Computed values

Formula  Symmetry  Theory  Shear modulus [GPa]  Elastic modulus (E) [GPa]  experimental value
Ba2PtTe  Fm-3m  r2SCAN+rVV10  14  38  -
YNiSn  Pnma  r²SCAN  47  122  -
NaZnSb  P4/nmm  r2SCAN+rVV10  16  42  -
VFeB  P-62m  PBE  181  444  -
MgRh6As4  P-6m2  PBE  51  140  -
CrAsO4  P21/c  r2SCAN+U  139  348  -
Ho5O5Br3Cl2  P4/n  r2SCAN+rVV10  17  45  -
A-type Eu2O3  P-3m1  r²SCAN  54  143  Eu2O3 (C2/m): shear modulus = 58.4 GPa (polycrystal, sonic resonance), Young's modulus = 147.7 GPa (polycrystal, sonic resonance)
RbAuI3  C2/m  r2SCAN+rVV10  5  14  -
Al3BC3  P63/mmc  r²SCAN  62.5  166  Al3BC3 (phase not stated): shear modulus = 64 GPa (ceramic), Young's modulus = 163 GPa (ceramic)
WB3P5  R3m  r²SCAN  143.3  333  -
Sr3Rh2O5Cl2  I4/mmm  r²SCAN  31  82  -
Heusler Ni2MnSb  -  r²SCAN  29  81  -
ErTi2Ga4  I4/mmm  PBE  59  147  -
AcZn2Si2  I4/mmm  r2SCAN+rVV10  36  95  -
YCoSi  Pnma  r²SCAN  63  156  -
MgAg2Zn  Fm-3m  PBE  24  65  -
Ti3WB6  Amm2  r²SCAN  253.9  583  -
EuLuAgTe3  Cmcm  r2SCAN+rVV10  14  39  -
LiMgGaF6  P42nm  r²SCAN  47.1  119  -
Lu2(CN2)3  R32  r2SCAN+rVV10  28  76  -
gamma-FeO(OH)  Cmc21  r2SCAN+rVV10  49  127  -
CuBeP  F-43m  r²SCAN  49  129  -
2H-BaNiO3  P63/mmc  r2SCAN+U  29  80  -
ScCo2C2  I4/mmm  r²SCAN  100  268  -
Na2GeTeO6  R3  r2SCAN+rVV10  51  131  -
W2IrB2  Immm  r²SCAN  176.3  454  -
VMnRuGe  F-43m  r²SCAN  122  316  -
Ce2Co3Ga  R-3m  PBE  25.4  71  -
Mo2CrB2H  P4/mbm  r²SCAN  177  439  -
BaIn2  P63/mmc  r²SCAN  25  60  -
NiAsSe  P213  PBE  54  138  -